Simulation summary

BrCs$_2$Nb$_3$Sn$_5$ (R-3m, no. 166) was studied in a learned potential, at 300 K with vibrations, on a structure that the potential relaxed and DFT didn't, where its finite-temperature volume V at 300 K (MLIP, vibrations included) equals 34.61 Å3/atom.
Within r²SCAN+rVV10, mercury(II) bromide iodide (Cmc2$_1$, no. 36) is found to have a density of 6.32 g/cm^3, an energy relative to competing phases of 6 meV per atom and a cohesive energy (E$_{coh}$) of 1.66 eV per atom.
Within HSE06+D3, Br$_2$Cd$_5$S$_4$ (P-4m2, no. 115) is found to have a formation energy per atom of -0.79 eV per atom.
AsCZr$_2$ (P6$_3$/mmc, no. 194) was studied in DFT (r2SCAN), where its r2SCAN plasma frequency equals 4.21 eV, its 300 K resistivity of 8-nm-wide square nanowires calculated with the r²SCAN functional equals 41.6 micro-ohm cm, its r2SCAN electron-phonon resistivity at 77 K in the Ziman approximation equals 4.13 micro-ohm cm, its temperature coefficient of the phonon-limited resistivity at 300 K in r2SCAN equals 0.41 % per K, its τ$_{Drude}$ (300 K, r2SCAN) equals 6.8 fs and its r2SCAN electrical resistivity anisotropy ratio (max/min) equals 3.36.
Experiment gives PbWO4 (I41/a) a formation enthalpy of -1121 kJ/mol, or -1.937 eV/atom (298 K, Kubaschewski's thermochemical tables). scheelite-type lead tungstate was studied in DFT (r2SCAN), where its formation energy per atom equals -2.08 eV per atom.
CaGeMg$_4$Si$_2$ (P4/mmm, no. 123) was studied in DFT (r2SCAN), where its formation energy per atom equals -0.34 eV per atom.
Within PET-MAD, Ge$_2$IrTh$_2$ (C2/m, no. 12) is found to have a (∂P/∂T)_V at 300 K (MLIP) of 2.81 MPa/K.
When In3La (Pm-3m) is measured, the superconducting temperature is 0.71 K. In$_3$La (Pm-3m, no. 221) was studied in isotropic Eliashberg theory in PBEsol, where its T$_c$ (isotropic Migdal–Eliashberg) equals 0.6 K.
ReTe$_2$W (Pm, no. 6) was studied in DFT-LDA, where its volume per atom equals 25.4 Å3/atom.
Within r²SCAN+rVV10, scandium sesquichloride (C2/m, no. 12) (remark: without LO-TO splitting) is found to have a maximum zone-center phonon frequency (no LO-TO splitting) of 332 cm^-1.
Within the Bethe-Salpeter equation (on r²SCAN's bands), cesium hexafluorotantalate (R-3, no. 148) (gap: G0W0) is found to have a Bethe-Salpeter binding energy E$_b$ of the first singlet exciton of 4.030 eV, an energy offset ΔE of the lowest optically bright exciton from the lowest singlet state of 545 meV, a first bright exciton's total oscillator strength of 0.25 per nm³, a f$_{osc}$ (first bright exciton, optimal polarization) of 0.4 per nm³ and a ΔE$_{ST}$ of 420.2 meV.
O$_3$SbTl (Fd-3m, no. 227) was studied in HSE06, on the structure from r²SCAN+rVV10, where its ε$_∞$ (HSE06) equals 5.44.